Ge1 Mg2 O4 (space group Fddd); WC; harmonic mean of the directional hole effective masses: 1.496 m0
Ga7 In1 S2 Se6 (space group P3m1), P = 1.5 GPa; rVV10 (remark: without LO-TO splitting); highest optical phonon frequency at Γ: 312 1/cm
Ag1 O3 Sb1 (space group C2/m); LDA (remark: doubtful: the gap is so narrow that the bands may be crossed or inverted); computed E_g^dir: 0.041 eV [measured: Ag1 O3 Sb1 (Fd-3m): optical gap = 2.3 eV (at room temperature, by spectroscopic ellipsometry, on a polished pressed pellet)]
Be2 Cd2 S1 Se3 (space group Cm), in the Be2Zn2Se3S lattice; DD-r²SCANH; computed E_g^dir: 3.466 eV
Be1 S2 Se1 Zn2 (space group P3m1); HSE06; highest Γ-point phonon frequency of the simulation cell: 547.3 1/cm
MoSi2-type Ti2Pd (space group I4/mmm), -1.5% equibiaxial strain in (110); HSE06; volume: 15.6 A^3/atom [measured: unstrained Ti2Pd (I4/mmm): volume = 16.00 Å³/atom (diffraction)]
Cs1 K1 S1 Sb2 Se3 (space group P1), -2.25% equibiaxial strain in (001); PBEsol; static relative permittivity: 16.1
AgHg2GaS4 (space group I-42m), -1% biaxial strain in the (001) plane; HSE06; volume: 23.7 A^3/atom
Be1 Hg3 S4 (space group I-42m); HISS; lowest optical-branch frequency at the BZ center (negative for an imaginary mode): 37.20 1/cm
Cu1 Ti3 (space group Pm-3n); LDA (remark: without LO-TO splitting); highest optical phonon frequency at Γ: 301 1/cm
Al1 B1 In2 Sb4 (space group Amm2); r²SCAN+D4; N(E) within ~0.2 eV of E_F: 0.043 states/eV per atom
Ba1 O3 Zr1 (space group I4/mcm); AM05; computed band gap E_g: 3.16 eV [measured: Ba1 O3 Zr1 (cubic perovskite, Pm-3m): band gap = 5.3 eV]
O1 Sb1 Te1 (space group I4/mmm); PBEsol (remark: doubtful: two programs disagree under PBEsol); lowest optical-branch frequency at the BZ center (negative for an imaginary mode): -78.27 1/cm
alpha-GeSe (space group Pnma); r²SCAN+rVV10; computed band gap E_g: 1.03 eV [measured: band gap = 1.1 eV (orthorhombic, indirect)]
Cu3O (space group P6322); r2SCAN (remark: without LO-TO splitting); highest optical phonon frequency at Γ: 371 1/cm
Pd1 Pt2 Sb2 (space group R-3m), ε_[1-100] = +2%, uniaxial; optB86b-vdW; N(E) within ~0.2 eV of E_F: 0.373 states/eV per atom
Cd1 K1 Na1 Se2 (space group I-4m2); PBEsol (remark: doubtful); ⟨ε_∞⟩: 5.701; mean long-wavelength refractive index: 2.388
Cu1 Sc1 Sn1 (space group P63mc), in the ScPtSn lattice; LAK; N(E) within ~0.2 eV of E_F: 0.170 states/eV per atom
B1 P1 (space group P-6m2); HSE03; N(E) within ~0.2 eV of E_F: 0.260 states/eV per atom; ⟨v_F⟩: 17.20 10⁵ m/s
Al3 Co1 Ni1 Ru1 (space group P4mm), +2% equibiaxial strain in (110); HSE06; computed band gap E_g: 0.00 eV
Fe4 Ru1 V1 (space group F-43m); r2SCAN (remark: doubtful); volume: 12.7 A^3/atom
Al4 Ni3 Pt1 (space group Cmmm); r2SCAN; N(E) within ~0.2 eV of E_F: 0.368 states/eV per atom
Gd1 Li1 O2 (space group R-3m); r2SCAN (remark: without LO-TO splitting); highest optical phonon frequency at Γ: 791 1/cm
MgPb2SnSe2S2 (space group P2/m); SCAN; ΔE_f: -0.73 eV atom⁻¹